Calculated properties

Compound  Symmetry  Case  Theory  Remark  Formation enthalpy [eV atom⁻¹]  lab value
orthorhombic RuGeS  #31  -  PET-OMat-S (machine-learned potential)  -  -0.4  -
Bi2S2Se  P2/m  -  RPBE+D3  -  -0.4  -
orthorhombic Cs2Pb2Cl3I2Br  #47  -  LDA  -  -1.5  -
tetragonal Rb2KAsCl5F  #107  -  SevenNet-l3i5+D3(BJ) (machine-learned potential)  -  -1.8  -
tetragonal Cu2AlN2I  #119  -  GGA-PBEsol  doubtful: it includes the strain energy of another functional's geometry  -0.1  -
C2Si3  Cm  -  GGA-PBE  -  0.5  -
monoclinic ordered W0.25Mo0.75O3  #8  2D slab, 1L  GGA-PBE  doubtful: it includes the strain energy of another functional's geometry  -2.0  -
monoclinic HfSnSe4  #10  2D slab, 1L  PET-OMat-S (machine-learned potential)  doubtful: it includes the strain energy of another functional's geometry  -0.8  -
orthorhombic Al3InP2As2  #42  -  AM05  doubtful: it includes the strain energy of another functional's geometry  -0.4  -
wurtzite aluminium phosphide  #186  -  PET-OMat-S (machine-learned potential)  -  -0.6  AlP (F-43m): formation enthalpy -166.5 kJ/mol, or -0.8628 eV/atom (single crystal, 298 K)
trigonal ordered Sn0.25Ge0.75Sb  #164  -  PET-OMAD-S (machine-learned potential)  -  0.1  -
monoclinic W4TaMo3  #6  -  GGA-PBE  -  0.1  -
tetragonal rubidium tetrafluoroaluminate (RbAlF4)  #127  -  MS2  doubtful: it includes the strain energy of another functional's geometry  -3.3  -
orthorhombic PdSn4  #68  -  PET-OMAD-S (machine-learned potential)  -  -0.3  formation enthalpy -135 kJ/mol
In4P2AsSb  Cm  -  GGA-PBEsol  -  -0.1  -
PdTaNbS6  Cm  -  PET-OMat-S (machine-learned potential)  doubtful: it includes the strain energy of another functional's geometry  -0.8  -
orthorhombic Ni2GaBi  #31  -  vdW-DF-C09  doubtful: it includes the strain energy of another functional's geometry  -0.1  -
monoclinic Nb3AsP2  #8  -  GGA-PBEsol  -  -1.0  -
monoclinic PtNi3GeSi3  #6  -  WC  doubtful: it includes the strain energy of another functional's geometry  -0.5  -
orthorhombic ordered Hf0.5Zr0.5O2  #65  -  GGA-PBE  -  -3.5  -
rhombohedral ordered Mg0.5Zn0.5O  #166  -  GGA-PBE  doubtful: it includes the strain energy of another functional's geometry  -2.0  -
rhombohedral WSTe  #160  2D slab, 1L  PBE+D3(BJ)  -  -0.3  -
ScInAl2O6  Cm  -  MACE-MPA-0+D3(BJ) (machine-learned potential)  -  -3.0  -
monoclinic BiSbSeTe2  #6  -  PBE+D3(BJ)  -  -0.2  -
tetragonal CoCuAl  #107  -  GGA-PBE  -  -0.2  -
ZrWC2  P-6m2  -  MACE-MPA-0 (machine-learned potential)  -  -0.4  -
orthorhombic lutetium orthoaluminate (LuAlO3)  #74  -  MACE-MPA-0 (machine-learned potential)  -  -3.5  -
β-gallia  #12  -  GGA-PBE  -  -1.8  formation enthalpy -1089.1 kJ/mol (monoclinic, 298 K)
Cd3Hg3S3Te2Se  P31m  -  r²SCAN  -  -0.5  -
HfSeTe  P3m1  -  r²SCAN  doubtful: it includes the strain energy of another functional's geometry  -1.2  -
monoclinic NbWS4  #8  -  MACE-MPA-0 (machine-learned potential)  doubtful: it includes the strain energy of another functional's geometry  -0.9  -
hexagonal indium(II) telluride (InTe)  #194  -  GGA-PBE  -  -0.3  InTe (I4/mcm): formation enthalpy -71.2 kJ/mol (298.15 K, direct synthesis in a calorimetric bomb)